Computed values

crystal, symmetry, case, theory, result, lab value
rock-salt yttrium(III) nitride, -, -, r²SCAN, lattice constant a 4.896 Å; volumetric mass density 5.825 g/cm³; average distance from each atom to its closest neighbor 2.448 Å; average distance from Y to its 6 nearest neighbors 2.448 Å, "a = 4.894 Å (powder), density = 5.9 g/cm³ (cubic, theoretical (fully dense) density)"
Co5Cu2, R-3m, -, GGA-PBEsol, lattice constant a 2.462 Å; lattice parameter c 42.69 Å, -
Ag5Pb2O6, P-31m, "Fe substitutional on Ag (3-fold site), substitution level 1/10", r²SCAN, lattice constant a 5.982 Å; lattice parameter c 6.381 Å; average of the 3 shortest interatomic distances from the doping site 1.863 Å; atomic volume change ΔΩ/Ω_0 -0.198 %, -
Hf3Ta2NbC6, P-1, "B substituting for C (next to 3 Hf, 2 Nb and 1 Ta), 1 in 12", r²SCAN, lattice constant a 3.220 Å; lattice parameter b 5.596 Å; lattice parameter c 8.518 Å; average of the 6 shortest interatomic distances from the doping site 2.293 Å; atomic volume change ΔΩ/Ω_0 0.776 %, -
CaTi2O4, Cmcm, "Sb substitutional on Ti, substitution level 1/12", r²SCAN, lattice constant a 3.081 Å; lattice parameter b 9.841 Å; lattice parameter c 10.19 Å; average of the 6 shortest interatomic distances from the doping site 2.272 Å; atomic volume change ΔΩ/Ω_0 3.294 %, -
Ti6RhCu, I4/mmm, -, r²SCAN, lattice constant a 4.282 Å; lattice parameter c 13.71 Å; volumetric mass density 5.996 g/cm³; average distance from each atom to its closest neighbor 2.705 Å; shortest interatomic distance d_min 2.666 Å, -
In5Ga2P2As5, Cm, "Ge substitutional on P (next to 1 Ga and 3 In), substitution level 1/6", r²SCAN, lattice constant a 7.274 Å; lattice parameter b 4.198 Å; lattice parameter c 24.18 Å; average of the 4 shortest interatomic distances from the doping site 2.541 Å; atomic volume change ΔΩ/Ω_0 0.634 %, -
Hf2ZrN4, Cmcm, -, HSE06, lattice constant a 3.093 Å; lattice parameter b 10.32 Å; lattice parameter c 10.36 Å; volumetric mass density 10.13 g/cm³; average distance from each atom to its closest neighbor 2.148 Å; average distance from Zr to its 6 nearest neighbors 2.290 Å, -
MgFeBi2O6, R3, "Li substitutional on Mg, substitution level 1/4", r²SCAN, lattice constant a 5.480 Å; lattice parameter c 13.52 Å; average of the 6 shortest interatomic distances from the doping site 2.120 Å; atomic volume change ΔΩ/Ω_0 -4.102 %, -
ordered W0.25Mo0.75S0.25Te1.75, P1, "Sb substitutional on Te (site 7 of 7), substitution level 1/28", r²SCAN+rVV10, lattice constant a 3.495 Å; lattice parameter b 6.034 Å; lattice parameter c 14.48 Å; average of the 3 shortest interatomic distances from the doping site 2.757 Å; atomic volume change ΔΩ/Ω_0 -0.436 %, -
Fe3PtNi4, I4/mmm, "Co substitutional on Pt, substitution level 1/4", GGA-PBEsol, lattice constant a 5.020 Å; lattice parameter c 7.149 Å; average of the 12 shortest interatomic distances from the doping site 2.469 Å; atomic volume change ΔΩ/Ω_0 -1.628 %, -
SnAs, -, sheet, HSE06, lattice constant a 4.041 Å; separation of the outermost nuclei along the surface normal 5.271 Å, -
Zr4NbC5, R-3m, "N substitutional on C (site 1 of 3), 2.86% N-doped", r²SCAN, lattice constant a 3.293 Å; lattice parameter c 40.37 Å; average of the 6 shortest interatomic distances from the doping site 2.344 Å; atomic volume change ΔΩ/Ω_0 -0.215 %, -
tetragonal Ru2Ge3, -, "Mo substitutional on Ge (5-fold site), 4.17% Mo-doped", r²SCAN, lattice constant a 5.744 Å; lattice parameter c 9.314 Å; average of the 2 shortest interatomic distances from the doping site 2.490 Å; atomic volume change ΔΩ/Ω_0 0.684 %, -
Mo2NiAl9, P1, -, r²SCAN, lattice constant a 4.868 Å; lattice parameter b 4.868 Å; lattice parameter c 9.057 Å, -
Sr2Zr3O8, C2/m, -, r²SCAN, lattice constant a 11.86 Å; lattice parameter b 6.581 Å; lattice parameter c 5.493 Å, -